MACE-MPA-0 (machine-learned potential) gives Ba2GeO4 (space group I4/mmm, tetragonal) a cell volume per atom of 15 Å^3/atom.

HSE03+SOC predicts that BaLuP2O8 (space group P-3m1, trigonal) (-1% biaxial strain in the (0001) plane) has a cell volume per atom of 16 Å^3/atom.

PBE0 gives AgInSiSe4 (space group I-4, tetragonal) a cell volume per atom of 26 Å^3/atom.

PET-OMAD-S+D3(BJ) (machine-learned potential) gives In4AlP4As (space group R3m) (+1% biaxial strain in the (11-20) plane) a cell volume per atom of 24 Å^3/atom.

HSE06 predicts that ordered Mg0.6Hg0.4S0.2Te0.8 (space group R3m, rhombohedral) (+3% uniaxial strain along [1-100]) has a cell volume per atom of 32 Å^3/atom.

PET-OMat-S (machine-learned potential) predicts that Cu2HgSnTe4 (space group I-42m, tetragonal) (-1.2% uniaxial strain along [001]) has a cell volume per atom of 31 Å^3/atom.

GGA-PBEsol predicts that CdGa4Sb4S (space group R3m, rhombohedral) (+2.4% uniaxial strain along [11-20]) has a cell volume per atom of 28 Å^3/atom.

r²SCAN predicts that TmCd3 (space group Pm-3m, cubic) has a cell volume per atom of 24 Å^3/atom. When TmCd3 (Cmcm) is measured, the volume is 22.60 Å³/atom (diffraction).